A neutral O vacancy in ZnFeCrO4 [Imma] was studied in r2SCAN+U, where its change in net magnetic moment per vacancy equals -2 μB. SrLaTa2O3N3 [P1] was studied in DFT-HSE06, where its calculated E_gap equals 2.0 eV. PrIr2Zn4 [P42/mnm] was studied in r2SCAN+rVV10, where its volume equals 17 Å^3/atom. Experimentally, Cu2Nb8O21 (C2/m) has a volume of 10.94 Å³/atom (223 K, diffraction). Within DFT-r2SCAN, Cu2Nb8O21 [C2/m] is found to have a volume of 11 Å^3/atom. HfFe3 [P63/mmc] was studied in DFT-r2SCAN, where its max. atomic moment equals 2.64 μB, its spontaneous magnetization equals 1.27 T, its unsigned degree of spin polarisation at E_F equals 2 % and its ferromagnetic stabilization energy relative to the lowest competing magnetic order equals 80 meV per magnetic atom. Within r2SCAN+U, FeGeO3 clinopyroxene [C2/c] is found to have a max. atomic moment of 3.49 μB, a spontaneous magnetization of 0.00 T and a ferromagnetic stabilization energy relative to the lowest competing magnetic order of -3 meV per magnetic atom. Sc2Co2Ni15 [R-3m] was studied in DFT-r2SCAN, where its rms electron velocity at the Fermi level equals 2.33 10⁵ m/s, its Drude plasma frequency for E ∥ a equals 3.29 eV, its plasma frequency ω_p along b equals 3.29 eV and its c-axis plasma frequency equals 3.41 eV. Within r2SCAN+rVV10, Sc2PTe [R-3m] is found to have a net magnetic moment μ of 0.0 Bohr magnetons per atom. As measured, Ge2SeS (alloy, Pnma) has a band gap of 1.28 eV (optical absorption). Ge2SeS [Pmc21] was studied in DFT-HSE06, where its calculated E_gap equals 1.6 eV. Within DFT-r2SCAN, the (22-1) surface of LaAg(CO3)2 [C2/c] is found to have a surface energy per unit area of 0.4 J/m². perovskite CdVO3 [Pnma] was studied in r2SCAN+U, where its energy to create one oxygen vacancy on a crystal facet equals 3.21 eV. A (100) slab of Lu3Si4 [Immm] was studied in DFT-r2SCAN, where its surface energy per unit area equals 1.2 J/m². Within r2SCAN+rVV10, TbBr [R-3m] is found to have a shear elastic modulus of 16 GPa and an elastic modulus of 41 GPa. ZnBeSi2N4 [I-4] was studied in r2SCAN+rVV10, where its area fraction of {001} facets in the Wulff shape equals 0.0 %. A (001) slab of Ca3Ni4As4 [Immm] (slab: large) was studied in DFT-r2SCAN, where its DFT-r2SCAN adsorption energy of atomic carbon equals 2.937 eV. Within DFT-r2SCAN, a (221) slab of BaTaO3 [Pm-3m] is found to have a surface energy per unit area of 1.3 J/m². Within DFT-r2SCAN, FeCo3B4 [Pm] is found to have a shear elastic modulus of 157 GPa and an elastic modulus of 399 GPa. Within DFT-r2SCAN, NaTl-type LiZn is found to have a bulk modulus B_0 of 48 GPa. Within r2SCAN+U, Sr15AgCu8O24 [C2] is found to have a max. atomic moment of 0.53 μB and a spontaneous magnetization of 0.00 T. Within DFT-PBEsol, the (10-11) surface of PrAl2Si2 [P-3m1] is found to have a surface energy per unit area of 0.8 J/m². Within BEEF-vdW, on RPBE's structures, a (12-31) slab of Ta7Ru6B8 [P6/m] is found to have a CO adsorption energy (BEEF-vdW) of -1.99 eV. Measurements on HfO2 (P21/c) find a density of 10.108 g/cm³ (monoclinic, baddeleyite type, 298 K, X-ray density). monoclinic HfO2 [P21/c] was studied in DFT (LDA), where its theoretical density equals 10.48 g cm⁻³ and its energy relative to the most stable decomposition products equals -395 meV per atom. MgSi23 [Pm-3n] was studied in DFT-HSE06, where its calculated direct band gap equals 0.14 eV. Within r2SCAN+U, SrBi16Ni7O48 [C2/m] is found to have a theoretical density of 8.24 g cm⁻³, an energy relative to the most stable decomposition products of 39 meV per atom and a density of states at the Fermi energy of 0.04 per eV per atom. Ca6Sn2O [Fm-3m] was studied in DFT-r2SCAN, where its volume equals 26 Å^3/atom. A (11-20) slab of In4Se3S [P63mc] was studied in DFT-r2SCAN (remark: on (11−20), C next to In, H to Se), where its r2SCAN activation energy for dissociation of adsorbed CH4 equals 1.54 eV, its dissociative adsorption barrier of gas-phase CH4 (r2SCAN) equals 1.372 eV, its CH4 dissociated-state energy with the fragments next to each other (r2SCAN meta-GGA) equals 0.30 eV and its TS energy for CH4 bond scission calculated with the r2SCAN meta-GGA equals 1.37 eV. Pb24O23S [Amm2] was studied in HSE06+D3, where its calculated fundamental gap including spin–orbit effects equals 1.83 eV, its theoretical density equals 9.50 g cm⁻³ and its energy relative to the most stable decomposition products equals 26 meV per atom. The (201) surface of Hf2Al [I4/mcm] was studied in DFT-r2SCAN, where its E_vac − E_F equals 3.9 eV. A (01-17) slab of Ta3C2 [P-3m1] was studied in DFT-r2SCAN, where its DFT-r2SCAN adsorption energy of atomic chlorine equals -2.60 eV and its E_ads(H) − E_ads(Cl) (r2SCAN) equals 1.28 eV. Ta2Pt3Se8 [Pbam] was studied in r2SCAN+rVV10, where its shear elastic modulus equals 22 GPa and its elastic modulus equals 56 GPa. CrTaO4 [I41md] was studied in r2SCAN+U, where its max. atomic moment equals 2.44 μB, its spontaneous magnetization equals 0.00 T and its ferromagnetic stabilization energy relative to the lowest competing magnetic order equals -1 meV per magnetic atom. A (010) slab of Mg2Rh3Ga [Cmmm] was studied in DFT-r2SCAN, where its surface energy per unit area equals 1.7 J/m².